{"compound": "MgMo2O4", "space_group": "Fd-3m, No. 227", "method": "hybrid DFT (HSE06)", "calculated least direct gap [eV]": 2.62, "density [g/cm³]": 5.71}
{"compound": "Hg2GeSe4", "space_group": "I-4, No. 82", "method": "GLLB-SC", "calculated excess of the least direct gap over the band gap in GLLB-SC [eV]": 0.00}
{"compound": "K2NiF4-type Ba2ZrO4", "method": "r²SCAN+rVV10", "shear modulus [GPa]": 60, "Young's modulus [GPa]": 156}
{"compound": "Ti2V2C3", "space_group": "R-3m, No. 166", "method": "DFT (r2SCAN)", "volume [Å³/atom]": 10}
{"compound": "LaMg2Bi2", "space_group": "P-3m1", "method": "r²SCAN+rVV10", "net magnetic moment [μB/atom]": 0.0}
{"compound": "Sc2AsS", "space_group": "R-3m, No. 166", "method": "r²SCAN, from the Fermi surface", "mean plasma frequency [eV]": 4.89}
{"compound": "SnC2O4", "space_group": "C2/c, No. 15", "method": "an optimally tuned hybrid with spin-orbit coupling", "calculated band gap [eV]": 5.5}
{"compound": "sillenite-type Bi12GeO20 (110) surface", "method": "DFT (r2SCAN)", "remark": "perhaps lowered by a distortion", "surface energy [J/m2]": 0.8}
{"compound": "CaC4O4", "space_group": "I41/amd", "method": "DFT (r2SCAN)", "net magnetic moment [μB/atom]": 0.0}
{"compound": "TlSb3S5 (11-1) surface", "space_group": "P21/c, No. 14", "method": "r²SCAN+rVV10", "surface energy [J/m2]": 0.3}
{"compound": "Lu4Hf3O12", "space_group": "P-1", "system": "(1-20) surface", "method": "DFT (r2SCAN)", "surface energy [J/m2]": 1.2}
{"compound": "Zr2GeAs3", "space_group": "P-4m2, No. 115", "method": "r²SCAN, for the best-conducting or the mean polarisation", "remark": "above a zero of ε1 at 1.52 eV that is too damped to count", "energy of the lowest plasmon for the best-conducting or the mean polarisation [eV]": 18.52}
{"compound": "TlAgS", "space_group": "Pnma, No. 62", "method": "r²SCAN+rVV10", "density [g/cm³]": 8.56, "energy above competing phases [meV/atom]": 3, "cohesive energy [eV/atom]": 3.13}
{"compound": "LaVO3", "space_group": "Pnma", "method": "DFT (r2SCAN)", "volume [Å³/atom]": 12, "measured": "volume 12.08 Å³/atom (diffraction)"}
{"compound": "In5Te3 (112) surface", "space_group": "Cmcm, No. 63", "method": "r²SCAN+rVV10", "work function [eV]": 4.5}
{"compound": "Sr2MgWO6", "space_group": "I4/m", "method": "DFT (r2SCAN)", "density [g/cm³]": 6.44, "energy above competing phases [meV/atom]": -48, "cohesive energy [eV/atom]": 6.05}